{"formula": "cubic Y3GaN4", "sg": "P-43m, #215", "xc": "PBE", "volume [Å^3/atom]": 17}
{"formula": "orthorhombic Zn4CdSSe4", "sg": "Imm2, #44", "xc": "PBE", "volume [Å^3/atom]": 24}
{"formula": "hexagonal ordered CuSe0.5Te0.5", "sg": "P-6m2, #187", "xc": "PBEsol", "volume [Å^3/atom]": 18}
{"formula": "monoclinic Sn2O3 (tin sesquioxide)", "sg": "P21/c, #14", "xc": "PBE", "volume [Å^3/atom]": 14}
{"formula": "rhombohedral In2NSb", "sg": "R3m, #160", "xc": "PBEsol", "volume [Å^3/atom]": 24}
{"formula": "14H-SiC", "sg": "P3m1", "case": "+1.5% biaxial strain in the (10-10) plane", "xc": "GFN1-xTB (tight binding)", "volume [Å^3/atom]": 12, "lab value": "unstrained SiC (P3m1): volume 10.35 Å³/atom (diffraction)"}
{"formula": "trigonal Ga4Te2SeS", "sg": "P3m1, #156", "xc": "PET-OMat-S+D3(BJ) (machine-learned potential)", "volume [Å^3/atom]": 26}
{"formula": "CuAu-ordered GaInP2", "sg": "P-4m2", "case": "at 1.5 GPa", "xc": "GFN1-xTB (tight binding)", "volume [Å^3/atom]": 24}
{"formula": "rock-salt KCl", "sg": "Fm-3m", "xc": "PBE", "volume [Å^3/atom]": 32, "lab value": "volume 30.94 Å³/atom (diffraction)"}
{"formula": "orthorhombic V2TiHfS8", "sg": "Cmm2, #35", "xc": "AM05", "remark": "doubtful", "volume [Å^3/atom]": 19}
{"formula": "trigonal AlInCu2O4", "sg": "P312, #149", "xc": "PBE", "volume [Å^3/atom]": 12}
{"formula": "monoclinic ordered In0.5Ga1.5O3", "sg": "Cm, #8", "xc": "PBE", "volume [Å^3/atom]": 12}